Simulation summary

Compound  Space group  Case  Theory  Remark  Average volume per atom [Å3/atom]  measured
NbS  P-6m2  +1% biaxial strain in the (10-10) plane  r²SCAN+rVV10+SOC  -  15.7  unstrained NbS (P-6m2): volume = 15.55 Å³/atom (diffraction)
Ba2ScTaO6  P4/mmm, No. 123  [001] axis strained uniaxially by -0.5%  DFT (LDA)  -  13.4  -
Ru3AlCo3  R3m, No. 160  -  DFT (r2SCAN)  not the ground state; doubtful  12.9  -
In3Ga5Se5S3  P3m1, No. 156  at 1 gigapascals  rev-vdW-DF2  -  24.7  -
TaNbCr2Mo2  Imm2, No. 44  -  DFT (r2SCAN)  -  15.4  -
Lu3Ru2Al  P4/mmm, No. 123  (001) in-plane biaxial strain of -1.2%  DFT-PBEsol  -  18.8  -
Ba3Ag3AlCd2Ge6  F222, No. 22  -  DFT-PBEsol  -  22.7  -
Ca8Pd6CuAg  Fmm2  -1.5% biaxial strain in the (100) plane  CHGNet 0.3.0 (machine-learned potential)  -  23.9  -